Simulation summary

At the SevenNet-l3i5+D3(BJ) (machine-learned potential) level, rutile SnO$_{2}$ (under uniaxial strain of +2% in the [001] direction, other dimensions fixed) (remark: without LO-TO splitting) shows a top zone-centre optical mode of 723 cm-1. In the lab, unstrained SnO2 (P42/mnm) shows a highest zone-centre phonon of 781 cm⁻¹ (Raman).
According to SevenNet-l3i5+D3(BJ) (machine-learned potential), O3-VNaO$_{2}$ (biaxial ε$_{∥}$ = -1.5%, (001) plane) (remark: not the ground state; without LO-TO splitting) has a top zone-centre optical mode of 550 cm-1.
At the DFT (PBEsol) level, ordered Ge$_{0.25}$Si$_{0.75}$ (Imm2, No. 44) (biaxial ε$_{∥}$ = +1%, (010) plane) (remark: without LO-TO splitting) shows a top zone-centre optical mode of 485 cm-1. In the lab, Ge0.25Si0.75 (diamond-type random alloy, Fd-3m) shows a highest zone-centre phonon of 502 cm⁻¹ (film, 300 K, Raman scattering).
At the PET-OMAD-S (machine-learned potential) level, Ta$_{4}$GeC$_{3}$ (P$\bar{4}$3m, No. 215) (+1% uniaxial deformation along [001]) (remark: without LO-TO splitting) shows a top zone-centre optical mode of 683 cm-1.
According to MACE-MPA-0 (machine-learned potential), Ni$_{3}$CoSiGe$_{3}$ (Pm, No. 6) (remark: without LO-TO splitting) has a top zone-centre optical mode of 338 cm-1.
According to PET-OMAD-S (machine-learned potential), Sn4S5Se3 (Cm) (remark: without LO-TO splitting) has a top zone-centre optical mode of 302 cm-1.
At the MACE-MPA-0 (machine-learned potential) level, a free-standing 2D crystal of PtS$_{2}$ (remark: without LO-TO splitting) shows a top zone-centre optical mode of 323 cm-1.
At the RPBE level, C15 SrPd2 (Fd-3m) (on the lattice of SrRh2) (remark: without LO-TO splitting) shows a top zone-centre optical mode of 224 cm-1.
At the DFT (LDA) level, ZrPbO$_{3}$ (P4mm, No. 99) (remark: without LO-TO splitting) shows a top zone-centre optical mode of 579 cm-1.
At the DFT (PBE) level, hexagonal InN (+3% uniaxial deformation along [0001]) (remark: without LO-TO splitting) shows a top zone-centre optical mode of 524 cm-1. In experiments on InN (F-43m), the highest zone-centre phonon is 457 cm⁻¹ (film, Raman scattering).
At the BLYP level, rock-salt TiN (Fm-3m) (remark: without LO-TO splitting) shows a top zone-centre optical mode of 473 cm-1.
According to DFT (PBE), TiTlCsBr$_{6}$ (P3m1, No. 156) (remark: without LO-TO splitting) has a top zone-centre optical mode of 246 cm-1.
According to SevenNet-l3i5 (machine-learned potential), MnLa$_{2}$SiO$_{6}$ (P$\bar{1}$, No. 2) (remark: not the ground state; without LO-TO splitting) has a top zone-centre optical mode of 713 cm-1.
At the MACE-MPA-0 (machine-learned potential) level, AlScLu$_{2}$O$_{6}$ (P4/mmm, No. 123) (remark: without LO-TO splitting) shows a top zone-centre optical mode of 857 cm-1.
At the SevenNet-0+D3(BJ) (machine-learned potential) level, Sn$_{2}$PbCaO$_{6}$ (P4/mmm, No. 123) (remark: without LO-TO splitting) shows a top zone-centre optical mode of 799 cm-1.
According to DFT (PBE), 2H-SiC (P63mc) (started as wurtzite) (remark: without LO-TO splitting) has a top zone-centre optical mode of 815 cm-1. Experimentally, SiC (3-layer polytype, F-43m) has a highest zone-centre phonon of 795 cm⁻¹ (Raman).
At the PET-OMat-S+D3(BJ) (machine-learned potential) level, ordered AlAs$_{0.5}$Sb$_{0.5}$ (R3m, No. 160) (biaxial ε$_{∥}$ = +0.8%, (0001) plane) (remark: without LO-TO splitting) shows a top zone-centre optical mode of 361 cm-1.
At the DFT (PBE) level, InCu$_{2}$ScO$_{4}$ (P$\bar{3}$m1, No. 164) (remark: without LO-TO splitting) shows a top zone-centre optical mode of 696 cm-1.
According to MACE-MPA-0 (machine-learned potential), CuPt-ordered GaInAs2 (R3m) (remark: without LO-TO splitting) has a top zone-centre optical mode of 238 cm-1.
According to rev-vdW-DF2, MoSTe (R3m) (-2.4% biaxial strain in the (0001) plane) (remark: without LO-TO splitting) has a top zone-centre optical mode of 413 cm-1.
At the DFT (PBE) level, Hg$_{2}$CdSeTe$_{2}$ (P3m1, No. 156) (strained +5.4% in shear between [1$\bar{1}$00] and [11$\bar{2}$0]) (remark: without LO-TO splitting) shows a top zone-centre optical mode of 148 cm-1.
At the DFT (PBEsol) level, zinc-blende GaP (remark: without LO-TO splitting) shows a top zone-centre optical mode of 355 cm-1. Experimentally, GaP (F-43m) has a highest zone-centre phonon of 366 cm⁻¹ (300 K, infrared reflectivity).
According to PBE+D3(BJ), ordered AlAs$_{0.4}$Sb$_{0.6}$ (I$\bar{4}$m2, No. 119) (remark: without LO-TO splitting) has a top zone-centre optical mode of 361 cm-1.
At the GFN1-xTB (tight binding) level, SnGe7 (P-43m) (remark: without LO-TO splitting) shows a top zone-centre optical mode of 230 cm-1. As measured, Ge0.875Sn0.125 (alloy, diamond cubic, biaxially strained, Fd-3m) has a highest zone-centre phonon of 295 cm⁻¹ (film, 125 K, Raman spectroscopy).